crednerite CuMnO2, +1.8% shear strain between [001] and [010] / r²SCAN (remark: not the ground state) / calculated bandgap: 0.21 eV
CoTa2O6 (P42/mnm), no spin / revTPSS / calculated bandgap: 0.00 eV [lab value: CoTa2O6 (trirutile, P42/mnm): band gap = 3.22 eV (powder, UV-Vis diffuse reflectance)]
NaHSeO4 (P21/c), on the lattice of NaHSO4 / PBE0@PBE / calculated bandgap: 6.74 eV
S1 Sb4 Se2 Te3, free-standing 2D crystal / PBEsol / calculated bandgap: 0.56 eV
C1 Ge2 O2 (I-4m2), -3% biaxial strain in the (001) plane, other dimensions held / LDA / calculated bandgap: 1.97 eV
Au2 Ca1 In1 (Fm-3m) / AM05 / calculated bandgap: 0.00 eV
Ge5 N8 Sn1 (F-43m), +1.6% uniaxial strain along [001] / HSE06@PBE / calculated bandgap: 2.40 eV
Cu1 O2 Sn1 (P4mm) / LDA (VWN) / calculated bandgap: 0.00 eV